At the vdW-DF-C09 level, a (0001)-cut slab of cobalt metal (Co) (thickness ~14 Å, Ag replacing the outermost Co atoms) shows a near-Fermi-level density of states (DOS, window half-width ≈ 0.2 eV) of 0.768 states/eV per atom, a spin polarization near E_F of -56.79 % and a max. atomic spin moment m_s of 1.571 Bohr magnetons. According to B3LYP, substitutional Sb on the Ge site in GeSi2N4 in P21/m (1 in every 4 substituted) has a calculated widest band gap in the vicinity of the Fermi level of 2.683 eV and a calculated electronic gap between occupied and empty levels of 0.000 eV. At the PBEsol level, Cd6S5Se in P3m1 shows a lattice parameter a of 4.146 Å and a unit-cell edge length c of 20.27 Å. According to r²SCAN, HfZr2N2 in P2/m has a density ρ of 9.038 g cm⁻³, an avg. NN distance r_NN of 2.273 Å, a lattice parameter a of 5.619 Å, a lattice constant b of 3.246 Å, a unit-cell edge length c of 8.055 Å and a lattice parameter β (conventional cell) of 103.4 degrees. According to LDA, lanthanum orthochromite (LaCrO3) in Pnma (remark: not the ground state) has a max. atomic spin moment m_s of 2.249 Bohr magnetons. Measurements on LaCrO3 (Pnma) find an ordered moment of 2.8 μB (powder, for Cr, neutron diffraction). At the PBE level, a neutral H interstitial in HfTaCN in R3m (28 atoms per supercell, pure elements as reference) (remark: doubtful: it includes the strain energy of another functional's geometry) shows a defect formation energy of 1.89 eV. According to PBEsol, ordered Hf0.75Zr0.25NbN2 in P-6m2 has a near-Fermi-level density of states (DOS, window half-width ≈ 0.4 eV) of 0.359 states/eV per atom. According to SevenNet-0+D3(BJ) (machine-learned potential), a 2D form of Sb2Se2Te in R-3m (1-layer) has a cleavage energy E_cl of 0.52 J/m². At the HSE06@PBE level, substitutional P on the O site in sinoite (disilicon dinitride oxide) (1 in every 6 substituted) shows a calculated widest band gap in the vicinity of the Fermi level of 3.220 eV, a calculated electronic gap between occupied and empty levels of 2.176 eV, a total magnetic moment per cell of 1 Bohr magnetons and a max. atomic spin moment m_s of 0.295 Bohr magnetons. According to PBE, TaNb2CN2 in Immm has a volume per atom of 11.0 Å3/atom. According to PBEsol, Au3CuSn4 in C2/m has a volume per atom of 21.5 Å3/atom. According to r²SCAN, HfSiO4 in I41md (remark: doubtful: the cell and its end members may not have kept one structure) has an alloy formation enthalpy from the P42/mnm parent compounds HfO2 and SiO2 of 181.4 meV/atom. According to PBEsol, zincblende mercury(II) selenide (remark: doubtful) has a polycrystalline shear modulus in the Voigt-Reuss-Hill approximation of 12.13 GPa, a VRH Young's modulus of 33.74 GPa, an elastic stiffness constant C11 of 59.28 GPa, an elastic stiffness constant C12 of 47.94 GPa, an elastic stiffness constant C44 of 20.05 GPa and a Voigt-Reuss-Hill Poisson ratio ν_VRH of 0.391. When it is measured, the shear modulus is 14.8 GPa (isotropic average of measured elastic constants), the C11 is 62.2 GPa (ultrasonic wave velocities), the C12 is 43.07 GPa (300 K, 10 MHz ultrasonic pulse-echo), the C44 is 22.7 GPa (ultrasonic wave velocities) and the Poisson's ratio is 0.361 (isotropic average of measured elastic constants). According to r²SCAN, Ir5CoAl6 in Cmmm has a near-Fermi-level density of states (DOS, window half-width ≈ 0.4 eV) of 0.195 states/eV per atom, a spin polarization near E_F of 35.75 % and a max. atomic spin moment m_s of 1.164 Bohr magnetons. At the PBEsol level, In substituting for Zn in ZnN2O6 in Pa-3 (1 in 4) shows a total magnetic moment per cell of 1 Bohr magnetons and a max. atomic spin moment m_s of 0.067 Bohr magnetons. At the MACE-MPA-0 (machine-learned potential) level, BaSrZrRuO6 in F-43m shows a polycrystalline shear modulus in the Voigt-Reuss-Hill approximation of 76.28 GPa, a VRH Young's modulus of 197.8 GPa, a highest zone-center phonon frequency of the computed cell of 753.1 cm^-1, an alloy formation enthalpy from the I4/m parent compounds Sr2ZrRuO6 and Ba2ZrRuO6 of 10.05 meV/atom, a Voigt-Reuss-Hill Poisson ratio ν_VRH of 0.296 and a longitudinal sound velocity v_l (polycrystalline) of 6.567 km s⁻¹. According to PBEsol, substitutional In on the Cd site in Mg2CdZn3O6 in P3m1 (1 in every 4 substituted) (remark: doubtful: it includes the strain energy of another functional's geometry) has a substitutional energy of 0.38 eV. At the LAK level, Bi substituting for Si (site 4 of 5) in Si5C3 in Pm (1 in 20) (remark: doubtful: it includes the strain energy of another functional's geometry) shows a substitutional energy of 4.83 eV. According to LAK, the (11-20) surface of Cd2SSe in P3m1 (8.4 Å film) has an electron affinity χ of 3.96 eV. According to PBE, substitutional Al on the In site in zincblende indium monoarsenide in F-43m (1 in every 16 substituted) has a lattice parameter a of 6.158 Å, a ⟨d_NN⟩ (dopant site, 4-fold coordination) of 2.516 Å and a volumetric strain based on volume per atom of -1.443 %. At the HSE06@PBE level, a (11-20)-oriented surface of ordered AlAs0.5Sb0.5 in P3m1 (6.3 Å slab) shows a calculated smallest valence-to-conduction band gap at the same k-point of 1.468 eV. According to PBE0@PBE, a (11-20)-oriented surface of hexagonal diamond elemental silicon (film thickness: 3.8 Å, termination: H) has a calculated smallest valence-to-conduction band gap at the same k-point of 4.633 eV. In the lab, bulk Si (phase not stated) shows a smallest direct gap of 3.4 eV (4 K). According to r²SCAN, HfZrTiGeO8 in I-4 has a harmonic average of the effective mass of holes over crystal directions of 2.101 mₑ. At the PBEsol level, a (11-20)-oriented surface of hexagonal close-packed yttrium (7.2 Å slab) shows an avg. NN distance r_NN of 3.395 Å, a film thickness (nucleus to nucleus) of 5.286 Å and a shortest nearest-neighbor distance of 3.355 Å.